According to GGA-PBEsol, PtNi₃GeSi₃ [Pm, no. 6] has a lattice constant a of 5.268 Å, a lattice constant b of 3.433 Å, a lattice constant c of 5.731 Å, a density of 8.460 g/cm³, a mean distance to the nearest neighbour of 2.318 Å and a β of the conventional cell of 90.36 °.
According to GGA-PBE, LiCu₂ [P-3m1, no. 164] has a lowest optical phonon at the zone centre (negative if imaginary) of 84.93 cm⁻¹.
At the r²SCAN level, Rb₂WCl₆ [Fm-3m, no. 225] (under an applied pressure of 2 GPa) shows a density of states within about 0.2 eV of the Fermi level of 1.103 states/eV per atom.
According to GGA-PBEsol, Cs2AgAlH6 [Fm-3m] has an energy of formation of -0.11 eV/atom.
According to BLYP, BaSrZr2O6 [P4/mmm] (+3.6% biaxial strain in the (001) plane, other dimensions held) has a calculated smallest direct gap of 3.392 eV.
At the r²SCAN level, half-Heusler MnNiSb shows a density of states within about 0.2 eV of the Fermi level of 0.285 states/eV per atom, a mean Fermi velocity of 7.774 10⁵ m/s, a spin polarisation near the Fermi level of 56.05 % and a largest spin moment on one atom of 3.949 μB. Experiment gives MnNiSb (F-43m) an ordered moment of 3.85 μB (for Mn, XMCD sum rules).
At the GGA-PBE level, MnFeNi₆ [P4/mmm, no. 123] ((001)-plane biaxial strain: +0.8%) shows a lattice constant a of 5.068 Å, a lattice constant c of 3.529 Å, a density of 8.480 g/cm³, a mean distance to the nearest neighbour of 2.507 Å, a shortest distance from Fe to its first shell of neighbours of 2.500 Å and a longest distance from Fe to its first shell of neighbours of 2.534 Å.
At the GGA-PBEsol level, Y₂FeCo₃B₄ [C222, no. 21] shows a lattice constant a of 5.016 Å, a lattice constant b of 9.182 Å, a lattice constant c of 5.016 Å, a density of 6.522 g/cm³, a mean distance to the nearest neighbour of 2.152 Å and a shortest distance from B to its first shell of neighbours of 1.965 Å.
At the r²SCAN level, GaAlNP [P3m1, no. 156] shows a bulk modulus of 119 GPa.
According to r2SCAN+D3(BJ), NbW₃S₈ [Pmm2, no. 25] ((010)-plane biaxial strain: +1.2%) has a longest distance from S to its first shell of neighbours of 2.467 Å and a strain normal to the (010) plane of -0.363 %.
At the SevenNet-l3i5 (machine-learned potential) level, PbFeO₂ [P4/mmm, no. 123] (remark: doubtful: it relaxed to a cell whose proportions differ from the given one's by over 8%) shows a shear modulus (Hill average) of 32.23 GPa, a Young's modulus (Hill average) of 88.74 GPa, an elastic constant C11 of 196.8 GPa, an elastic constant C12 of 154.8 GPa, an elastic constant C13 of 79.65 GPa and an elastic constant C33 of 129.1 GPa.
At the GGA-PBE level, ordered GaP₀.₆As₀.₄ [R3m, no. 160] ((0001)-plane biaxial strain: -1.2%) shows a hole mass (harmonic mean over directions) of 0.149 m_e, an energy relative to the unstrained cell of 3.371 meV/atom and a mean in-plane stress, positive in tension of -2.094 GPa.
At the rev-vdW-DF2 level, HfPtSSe₃ [Pm, no. 6] shows an energy of formation of -0.87 eV/atom.
At the GGA-PBEsol level, ordered Nb₀.₈Ta₀.₂N [P-6m2, no. 187] (-1% axial strain in the [0001] direction) shows a volume of 10.6 Å³/atom.
At the GGA-PBE level, MnTi2SnO6 [R3] (+2% biaxial strain in the (0001) plane, other dimensions held) shows a calculated band gap of 1.28 eV.
At the GGA-PBEsol level, TiBiFe2O6 [R3] (-0.8% uniaxial strain along [0001]) shows a volume of 11.2 Å³/atom.